- hexagonal KMgScH6 (P-6m2, hexagonal): GGA-PBEsol atomic volume 9.8 Å3/atom
- rhombohedral Te3MoO12 (R-3, rhombohedral): PET-OMAD-S (machine-learned potential) atomic volume 12.8 Å3/atom
- tetragonal BaFe2P2 (I4/mmm, tetragonal), under 10 GPa: PET-OMat-S (machine-learned potential) atomic volume 16.4 Å3/atom [experiment: BaFe2P2 (I4/mmm) at ambient pressure: volume = 18.35 Å³/atom (diffraction)]
- cubic Li2InSn (Fm-3m, cubic), under 8 GPa: r²SCAN atomic volume 16.8 Å3/atom
- monoclinic Ti2PdCoSi4 (Pm, monoclinic), under 3 GPa: r²SCAN atomic volume 13.6 Å3/atom
- rhombohedral GeSi2C2 (R3m, rhombohedral): LDA atomic volume 12.1 Å3/atom
- monoclinic Si11C (Pm, monoclinic), (001) biaxial strain, ε = +0.5%: MACE-MPA-0 (machine-learned potential) atomic volume 18.8 Å3/atom
- Cs2LiVS4 (Fddd), +1.2% uniaxial strain along [010]: GGA-PBEsol atomic volume 29.9 Å3/atom [experiment: unstrained Cs2LiVS4 (Fddd): volume = 29.98 Å³/atom (diffraction)]
- InGaO3 (R-3): CHGNet 0.3.0 (machine-learned potential) atomic volume 11.6 Å3/atom [experiment: InGaO3 (P63/mmc): volume = 11.42 Å³/atom (diffraction)]
- cubic silver sulphide (Ag2S) (Pn-3m, cubic): r²SCAN atomic volume 26.2 Å3/atom [experiment: Ag2S (P21/c): volume = 18.90 Å³/atom (diffraction)]
- Ga4TeSe2S (P3m1): PBE+D3(BJ) atomic volume 25.1 Å3/atom
- HfV5N6 (P-6m2): GGA-PBE atomic volume 9.1 Å3/atom